Computed values

With DD-r2SCANH with spin-orbit coupling, we obtain for HgS2O7 (space group P21/c) a calculated band gap of 6.7 eV.
With r2SCAN meta-GGA, we obtain for LiSiBO4 (space group I-4) an elastic shear modulus of 77 GPa and a modulus of elasticity of 184 GPa.
With r2SCAN+U+rVV10, we obtain for Mn(OH)Cl (space group Pmn21) a total magnetic moment per atom of 0.0 μ_B/atom.
Calculations on GeTa3Te6 (space group Cmc21) with DFT (PBE) yield a density of 7.90 g cm⁻³, an energy relative to competing phases of 2 meV per atom, a cohesive energy per atom of 4.63 eV per atom and an electronic DOS g(E_F) of 0.47 per eV per atom.
With r2SCAN meta-GGA, we obtain for TaHfO3N (space group P21) a formation enthalpy of -2.9 eV per atom.
With DFT (PBE), we obtain for Ta2Os (space group C2/m) a total magnetic moment per atom of 0.0 μ_B/atom.
Calculations on ZrNH (space group F-43m) (compare: mixture) with RPBE yield a V_RPBE of 10.71 Å³ per atom and a ΔE_f (RPBE) of -0.962 eV per atom.
With r2SCAN meta-GGA, we obtain for Sr3Ga2P4 (space group Pnnm) a formation enthalpy of -1.0 eV per atom.
Calculations on Re4W2C3 (space group Pbcn) with r2SCAN meta-GGA yield an atomic volume of 12 Å³ per atom.
Calculations on KHgO (space group I4/mmm) with HSE06 hybrid DFT yield a calculated direct band gap of 2.63 eV.
With r2SCAN+U, we obtain for CrTiO4 (space group Cmmm) a calculated band gap of 0.0 eV.
With r2SCAN meta-GGA, we obtain for Mn2AcAs2 (space group I4/mmm) an atomic volume of 22 Å³ per atom.
With DFT (PBE), we obtain for Zr3B2N2 (space group R-3m) an atomic volume of 11 Å³ per atom.
With r2SCAN meta-GGA, we obtain for TlIF4 (space group I4/mcm) a density of 5.42 g cm⁻³ and a cohesive energy per atom of 2.78 eV per atom.
Calculations on KRhP2O8 (space group C2/m) with r2SCAN meta-GGA yield a total magnetic moment per atom of 0.0 μ_B/atom.
With DFT (PBE), we obtain for Al2RhSr (space group Cmcm) a formation enthalpy of -0.6 eV per atom.
With DFT (PBE), we obtain for TbCr2Si2 (space group I4/mmm) an atomic volume of 16 Å³ per atom.
Calculations on Li5Cu2O13 (space group P1) with DFT (PBE) yield a density of 2.81 g cm⁻³, an energy relative to competing phases of 76 meV per atom, a cohesive energy per atom of 3.60 eV per atom and an electronic DOS g(E_F) of 0.35 per eV per atom.
Calculations on TlMgSc (space group P63/mmc) with r2SCAN meta-GGA yield a formation enthalpy of -0.3 eV per atom.
With DFT (PBE), we obtain for Os4PrSi2 (space group P42/mnm) an elastic shear modulus of 97.7 GPa and a modulus of elasticity of 257 GPa.
With r2SCAN meta-GGA, we obtain for LiS·H2O (space group C2/m) a density of 1.27 g cm⁻³ and a cohesive energy per atom of 3.44 eV per atom.
With r2SCAN+rVV10, we obtain for PbTlBrCl2 (space group Cmcm) a density of 6.01 g cm⁻³, an energy relative to competing phases of 41 meV per atom and a cohesive energy per atom of 3.14 eV per atom.
Calculations on FeCoSrO4 (space group Cc) with r2SCAN+U yield an atomic volume of 15 Å³ per atom.
Calculations on ZrAl2MgN4 (space group R-3m) with HSE06 hybrid DFT yield a calculated direct band gap of 3.09 eV.
With HSE06 hybrid DFT, we obtain for Li2CdZnP2 (space group P3m1) a calculated band gap of 1.6 eV.
With DFT (PBE), we obtain for Cu3LuS3 (space group C2/m) a formation enthalpy of -0.8 eV per atom.
Calculations on KTiO2F (space group P4/mmm) with r2SCAN meta-GGA yield a total magnetic moment per atom of 0.0 μ_B/atom.
With HSE06 hybrid DFT, we obtain for FeMnSe2 (space group R3m) a calculated direct band gap of 2.92 eV.
Experimentally, NbMnSi (P-62m) has a volume of 14.07 Å³/atom (diffraction). Calculations on NbMnSi (space group Pnma) with r2SCAN meta-GGA yield an atomic volume of 14 Å³ per atom.
Calculations on Ni3UO6 (space group R-3) with r2SCAN+rVV10 yield a formation enthalpy of -2.0 eV per atom.
Experimentally, Mo2C (P-3m1) has a density of 9.06 g/cm³ (Mo2C type, hexagonal, x-ray). Experimentally, Mo2C (β, hexagonal, P63/mmc) has a cohesive energy of 7.18 eV per atom (atomization energy from thermochemical data at 298 K). Calculations on Mo2C (space group P-3m1) with DFT (PBE) yield a density of 8.97 g cm⁻³, an energy relative to competing phases of 68 meV per atom, a cohesive energy per atom of 6.90 eV per atom and an electronic DOS g(E_F) of 0.48 per eV per atom.
With r2SCAN meta-GGA, we obtain for ordered Sr0.5Ca0.5Co2As2 (space group Cmmm) an elastic shear modulus of 32 GPa and a modulus of elasticity of 82 GPa.